{"compound": "La4Pt3", "space_group": "R-3c, rhombohedral", "method": "r2SCAN", "imaginary part of the interband dielectric function at 0.5 eV": 72, "imaginary part of the interband dielectric function at 0.75 eV": 45, "imaginary part of the interband dielectric function at 1 eV": 43, "imaginary part of the interband dielectric function at 1.25 eV": 36, "imaginary part of the interband dielectric function at 1.5 eV": 24, "imaginary part of the interband dielectric function at 2 eV": 14}
{"compound": "LaZr2Pt2", "space_group": "I4/mmm", "method": "r2SCAN", "per-atom electron population of the occupied La(5d) states": 2.2, "normalized first moment of the occupied La 5d projected density of states about EF [eV]": -1.91, "per-atom electron population of the occupied La(4f) states": 0.1, "normalized first moment of the occupied La 4f projected density of states about EF [eV]": -1.80, "per-atom electron population of the occupied Zr(4d) states": 3.0, "normalized first moment of the occupied Zr 4d projected density of states about EF [eV]": -2.57}
{"compound": "EuHf2N3", "space_group": "P-3m1", "method": "r2SCAN", "Eu spin moment magnitude (with SOC) [μB]": 6.54, "net spin magnetisation including spin-orbit coupling [μB per formula unit]": 6.85}
{"compound": "W3Mo4Cr", "space_group": "P4/mmm, tetragonal", "method": "r2SCAN", "shear modulus G [GPa]": 132, "modulus of elasticity in tension [GPa]": 340, "Poisson's ratio (μ)": 0.28, "mass density [g cm⁻³]": 13.4, "B [GPa]": 263, "universal anisotropy index A^U": 0.19}
{"compound": "Rh3In2Ga", "space_group": "Cmmm", "method": "r2SCAN", "unscreened intraband plasma energy [eV]": 5.01, "lowest unscreened intraband plasma energy over electric-field directions [eV]": 4.49, "energy of the lowest plasmon mode [eV]": 16.95, "solar absorptance of an opaque sample [%]": 45, "visible light transmittance of a 10 nm film [%]": 30, "spectral width of the hyperbolic regime [eV]": 0.00}
{"compound": "YMnC2", "space_group": "Amm2, orthorhombic", "method": "r2SCAN", "mean atoms-in-molecules (AIM) basin volume for Y [Å^3]": 13.8, "mean atoms-in-molecules (AIM) basin volume for Mn [Å^3]": 13.0, "mean atoms-in-molecules (AIM) basin volume for C [Å^3]": 12.1}
{"compound": "LaCuOSe", "space_group": "P4/nmm, tetragonal", "method": "HSE06", "theoretical direct gap Eg^dir [eV]": 2.72, "theoretical band gap including spin-orbit coupling [eV]": 2.67, "lab value": "band gap 2.82 eV (tetragonal, direct), band gap 2.82 eV"}
{"compound": "Sc5HfRu6", "space_group": "Immm, orthorhombic", "method": "r2SCAN", "cell volume per atom [Å3/atom]": 16.4}
{"compound": "KGaPo2", "space_group": "I4/mcm, tetragonal", "method": "r²SCAN+rVV10", "m*_DOS (electrons) [mₑ]": 0.23, "Nc at room temperature [cm^-3]": 2.8e+18, "energy separation to the next conduction band [eV]": 2.04, "hole effective mass mp* [mₑ]": 0.55, "valence-band density-of-states effective mass [mₑ]": 1.6, "VB effective density of states at room temperature [cm^-3]": 5.1e+19}
{"compound": "ZrIrSi", "space_group": "P-62m, hexagonal", "method": "r2SCAN", "unscreened intraband plasma energy [eV]": 2.59, "lowest unscreened intraband plasma energy over electric-field directions [eV]": 2.12, "energy of the lowest plasmon mode [eV]": 20.45, "solar absorptance of an opaque sample [%]": 50, "visible light transmittance of a 10 nm film [%]": 20, "spectral width of the hyperbolic regime [eV]": 0.00}
{"compound": "Ba4La3F17", "space_group": "P1, triclinic", "method": "HSE06", "theoretical direct gap Eg^dir [eV]": 8.28, "theoretical band gap including spin-orbit coupling [eV]": 8.22}
{"compound": "CsSb4F13", "space_group": "I-4, tetragonal", "method": "r2SCAN", "Sb quadrupolar coupling magnitude [MHz]": 491, "highest NQR transition frequency for Sb [MHz]": 147}
{"compound": "InBi2", "space_group": "P21/m, monoclinic", "method": "r²SCAN+rVV10", "wavelength of the dip in R(λ) [nm]": 410, "reflectivity at the dip [%]": 60}
{"compound": "Ba2TmCu3O6", "space_group": "P4/mmm", "method": "r²SCAN+U", "net magnetic moment excluding 4f moments [μB per formula unit]": 0.00}
{"compound": "LaTaO3(TeO3)", "space_group": "P-1, triclinic", "method": "HSE06", "theoretical band gap Eg [eV]": 4.91}
{"compound": "Cu2MnZr8(PO4)12", "space_group": "P-1, triclinic", "method": "r²SCAN+U", "theoretical band gap Eg [eV]": 2.48}